First-principles data

LiAgAl$_{2}$S$_{4}$ [Pc] by r²SCANh -> theoretical band gap E$_{g}$ 4.06 eV
AuNbS$_{2}$ [P6$_{3}$/mmc], without spin polarization by r²SCAN+rVV10 -> ρ 7.93 g cm⁻³, atomisation energy per atom 5.14 eV/atom, density of states at the Fermi level 0.055 per eV per atom
(110)-oriented Ta$_{3}$W surface [P4/mmm] by r2SCAN -> E$_{surf}$ 2.76 J/m2
MnAlBO$_{5}$ [Pnma] by r²SCAN+U -> net magnetic moment μ 0.38 Bohr magnetons per atom
BaZnO [P4/nmm], no spin by r2SCAN -> enthalpy of formation -1.83 eV/atom
CaGaSb$_{2}$ [Pmc2$_{1}$] by r2SCAN -> ρ 4.94 g cm⁻³, E$_{compound}$ − E$_{competing}$ phases 95 meV per atom, atomisation energy per atom 3.08 eV/atom, density of states at the Fermi level 0.27 per eV per atom
Bi$_{4}$Te$_{5}$Se [P2/m] by rev-vdW-DF2 -> enthalpy of formation -0.25 eV/atom
CoGa$_{2}$Se$_{3}$ [P-3m1] by r²SCAN+rVV10 -> maximum local magnetic moment 1.94 μ_B, magnetization 0.00 T, energy advantage of parallel spin alignment over the best alternative arrangement -190 meV per magnetic atom
Cu2Sc2O5 [I41/amd] by r²SCAN+U -> average volume per atom 11.8 Å³/atom; vs experimental value: Cu2Sc2O5 (Pna21): volume 11.26 Å³/atom (diffraction)
FeMo$_{3}$O$_{6}$ [Pc] by r²SCANh -> enthalpy of formation -1.83 eV/atom
Li3Mo4O5N3 [C2/m], gap: HSE06, wavelength: 589, thickness: 500 by an independent-particle absorption spectrum (r²SCAN, shifted to HSE06's gap) -> theoretical offset of the absorption edge above E$_{g}$ 0.80 eV, refractive index at a wavelength of 589 nm 3.60, 589 nm birefringence 1.693
YZrAsS5 [P21] by r²SCAN+rVV10 -> ρ 4.22 g cm⁻³, E$_{compound}$ − E$_{competing}$ phases 67 meV per atom, atomisation energy per atom 5.04 eV/atom
BeSi$_{2}$B$_{10}$C$_{2}$ [C2/m] by a learned potential, on a structure that the potential relaxed and DFT didn't -> volume of the MLFF-optimized structure without DFT optimization 8.60 Å³/atom, energy of formation ΔE$_{f}$ from a machine-learned interatomic potential at the geometry optimized with that potential rather than DFT 0.029 eV/atom, ML-potential decomposition energy (negative if stable, structure relaxed by the potential and not by DFT) 210 meV per atom
FePd$_{3}$Si$_{2}$ [P2$_{1}$/m] by PBEsol -> average volume per atom 13.3 Å³/atom
La5YGe4 [C2/m] by r2SCAN -> ρ 6.23 g cm⁻³, E$_{compound}$ − E$_{competing}$ phases 47 meV per atom, atomisation energy per atom 4.81 eV/atom, density of states at the Fermi level 0.53 per eV per atom
V$_{4}$CrRh [Cmmm] by r2SCAN -> enthalpy of formation -0.21 eV/atom